Benchmark for 1T-TiS2

Cohesive energy
- calculated, r2SCAN meta-GGA: 5.01 eV/atom
- calculated, RPA, on the r²SCAN+rVV10 structure: 4.76 eV/atom
- calculated, r²SCAN+rVV10: 5.2 eV/atom
- expt.: 4.94 eV per atom (heats of formation)
- expt.: 326.2 kcal/mol, or 4.715 eV per atom (CdI2 type)

Electronic dielectric constant
- calculated, r²SCAN and r²SCAN+rVV10: 16.1
- calculated, an independent-particle absorption spectrum (r²SCAN+D4, shifted to HSE06's gap), by independent particles: 13.68
- calculated, r2SCAN meta-GGA: 16.1
- calculated, HSE06 hybrid DFT: 11.9
- calculated, r²SCAN+rVV10 shifted to the HSE06 gap: 14
- calculated, r²SCAN+rVV10 and r²SCAN: 16.1
- expt.: 13.7 (in the basal plane, infrared reflectivity)

Lattice constant c
- calculated, r2SCAN meta-GGA: 5.964 Å
- calculated, DFT (PBE): 6.556 Å
- calculated, LAK: 5.974 Å
- calculated, OFR2: 5.824 Å
- calculated, HSE06 hybrid DFT: 6.518 Å
- calculated, MS2: 6.114 Å
- calculated, SCAN: 5.836 Å
- calculated, PBE0: 6.548 Å
- calculated, vdW-DF2: 5.968 Å
- calculated, DFT (PBEsol): 5.636 Å
- calculated, HSEsol: 5.83 Å
- calculated, HSE06+D3: 5.5 Å
- calculated, DFT-LDA: 5.436 Å
- calculated, r²SCAN0: 6.033 Å
- expt.: 5.701 Å (CdI2 type)
- expt.: 5.689 Å
- expt.: 5.699 Å (hexagonal layered, powder)